Simulation summary

* Sn3S2SeTe3 [R3]: r²SCAN+D3(BJ) energy of formation -0.3 eV per atom
* UCu2P2 [P-3m1], +2.25% biaxial strain in the (10-10) plane: AM05 density of states within about 0.2 eV of the Fermi level 0.989 states/eV per atom, spin polarisation near the Fermi level 98.61 %, largest spin moment on one atom 1.912 μB [expt.: unstrained UCu2P2 (P-3m1): ordered moment 2 μB (for U)]
* SnMgSi2O6 [R3], R3-type order, 100% pairs of dissimilar atoms: r²SCAN+rVV10 volume 13 Å³ per atom
* InLa5Se4 [I4/m]: PET-OMat-S (machine-learned potential) elastic constant C44 14.51 GPa, Poisson's ratio (Hill average) 0.294, longitudinal speed of sound in a polycrystal 3.830 km/s, transverse speed of sound in a polycrystal 2.067 km/s, elastic Debye temperature 221.3 K
* InPtTi6 [Pm-3]: SCAN+rVV10 density of states within about 0.2 eV of the Fermi level 1.039 states/eV per atom
* SnCdCu2O4 [C2]: r²SCAN+rVV10 (remark: doubtful: it includes the strain energy of another functional's geometry) energy of formation -0.9 eV per atom
* V2Ti2CN3 [Cmmm], [001] axis strained uniaxially by +3.6%: r2SCAN volume 9 Å³ per atom
* Cs3PoF [Pm-3m]: PET-MAD-S 1.6 (machine-learned potential) (remark: without LO-TO splitting) top optical phonon 154 cm⁻¹